First-principles data

With r2SCAN, we obtain for Zn4O3S [I-42m] a lowest optical-branch frequency at the BZ center (negative for an imaginary mode) of 112.9 cm⁻¹, an average ε∞ of 4.902 and a polarization-averaged long-wavelength refractive index of 2.214.
Calculations on Hf4C2SbTe [P-6m2] with rVV10 yield a ΔHf of -0.7 eV/atom.
Calculations on tellurium disulfide (TeS2) [R-3m] ([11-20] axis strained uniaxially by +1.2%) with HSE06+D3 yield a volume of 25 Å³ per atom.
Calculations on Ti5Cu [Cmmm] with PET-OMAD-S (machine-learned potential) (remark: doubtful: it relaxed to a cell whose proportions differ from the given one's by over 8%) yield a lowest optical-branch frequency at the BZ center (negative for an imaginary mode) of 106.8 cm⁻¹.
Calculations on AuPtTi2 [Cmmm] with PBEsol (remark: without LO-TO splitting) yield a highest optical phonon frequency at Γ of 282 cm⁻¹.
With r2SCAN+rVV10, we obtain for YGaTe3 [Cmc21] a ΔHf of -1.0 eV/atom.
Calculations on Ag3O [P-31m] with PBEsol yield a ΔHf of -0.1 eV/atom.
Calculations on Ga4MgO7 [C2/c] (pressurized to 3 GPa) with r2SCAN yield a maximum first-shell bond length around gallium of 1.874 Å and a volume change of -2.266 %.
Calculations on thorium nitride bromide (ThNBr) [P4/nmm] with LDA (remark: doubtful: it relaxed to a cell whose proportions differ from the given one's by over 8%; without LO-TO splitting) yield a highest optical phonon frequency at Γ of 559 cm⁻¹.
With HSE06, we obtain for Ag2MgBaSi [I-4m2] a compression modulus of 48 GPa.
With r2SCAN+D3(BJ)-ATM, we obtain for CaMgZn2Bi2N6 [P1] an E_mix (ref. CaMg3Bi2N6 and CaZn3Bi2N6, both P1) of -1.642 meV atom⁻¹.
Calculations on ZrRu2Sb [P4/mmm] with MN15-L yield an average DOS within approximately ±0.2 eV of the Fermi level of 0.369 states/eV per atom and a mean magnitude of the group velocity on the Fermi surface of 4.498 10⁵ m/s.
Calculations on GaBNP [Pmc21] with HSE12 yield a volume of 12 Å³ per atom.
Calculations on NaGaSnS4 [I-4] with mBEEF yield an effective mass of electrons of 0.51 m_e.
With r2SCAN, we obtain for LaNbO4 [P2/c] a ΔHf of -3.4 eV/atom.
Calculations on Sn3AlTa2 [Fmm2] with r2SCAN-L (remark: doubtful: the cell and its end members may not have kept one structure) yield an E_mix (ref. TaSn2 and TaAl2, both I4/mcm) of 55.59 meV atom⁻¹.
Calculations on V3Ta2WC3 [P3m1] with PET-OMat-S (machine-learned potential) yield a compression modulus of 239 GPa.
With r2SCAN, we obtain for RhAgK2H6 [P-3m1] (fixed Rb2AgRhH6 cell) (remark: without LO-TO splitting) a highest optical phonon frequency at Γ of 1825 cm⁻¹.
Calculations on ZnSr [Cmcm] with r2SCAN yield an average DOS within approximately ±0.2 eV of the Fermi level of 0.881 states/eV per atom, a mean magnitude of the group velocity on the Fermi surface of 4.014 10⁵ m/s, an isotropically averaged Drude plasma energy of 4.462 eV and a (ρλ)_avg over directions of 13.19 10⁻¹⁶ Ω m².
With HSE06, we obtain for Ti6BP2 [P-62m] a computed E_gap of 0.0 eV.
Experiment gives unstrained NbN (P63/mmc) a volume of 10.55 Å³/atom (diffraction). With BEEF-vdW, we obtain for delta′-niobium(III) nitride ([0001] axis strained uniaxially by +1.6%) a volume of 11 Å³ per atom.
With HSE06+D3, we obtain for BSF [P21/m] a lattice constant a of 5.154 Å, a lattice constant b of 3.055 Å, a c-axis lattice parameter of 6.060 Å, a D_calc of 2.172 g/cm³, an avg. NN distance rNN of 1.543 Å and a conventional unit-cell parameter β of 97.63 deg.
Calculations on BaGa2SiIn [Fmm2] with r2SCAN yield an average DOS within approximately ±0.4 eV of the Fermi level of 0.222 states/eV per atom.
Calculations on ordered Ba0.5Sr0.5Cl2 [P4/nmm] (superlattice with 2/2 periodicity) with LDA+SOC yield an effective mass of electrons of 0.40 m_e.
With r2SCAN+SOC, we obtain for PtCaN [P42/mmc] (biaxial ε∥ = +4.5%, (110) plane) a volume of 18 Å³ per atom.
Calculations on ordered ZrS1.25Se0.75 [Pm] with BEEF-vdW yield a ΔHf of -1.5 eV/atom.
With HSE06, we obtain for AgPdRb2F6 [Fm-3m] a computed E_gap of 0.0 eV.
With HSE06, we obtain for OsTaLiGe [F-43m] a computed E_gap of 1.2 eV.
With PBEsol, we obtain for Al2GaN3 [I-4m2] a lattice constant a of 3.127 Å, a c-axis lattice parameter of 13.21 Å, a D_calc of 4.258 g/cm³, an avg. NN distance rNN of 1.903 Å, a shortest Ga–neighbor distance in the first coordination shell of 1.945 Å and a maximum first-shell bond length around gallium of 1.945 Å.
With GW (G0W0@r2SCAN), we obtain for NaBiHf2O6 [Imm2] (-1% uniaxial strain along [001]) a computed E_gap of 4.3 eV.
Calculations on ordered Hf0.5Zr0.5S2 [P-3m1] (biaxial ε∥ = +1.5%, (0001) plane) with r2SCAN+D3(BJ) yield a lattice constant a of 3.699 Å, a c-axis lattice parameter of 11.62 Å, a D_calc of 4.798 g/cm³, an avg. NN distance rNN of 2.560 Å, a shortest S–neighbor distance in the first coordination shell of 2.552 Å and a maximum first-shell bond length around sulfur of 2.569 Å.
Calculations on ordered Si0.4375Ge0.5625 [P3m1] ([0001] axis strained uniaxially by +0.8%) with HISS yield a computed smallest direct gap of 1.371 eV, an energy relative to the unstrained structure of 0.883 meV atom⁻¹ and a uniaxial stress (+ tensile, − compressive) of 1.660 GPa.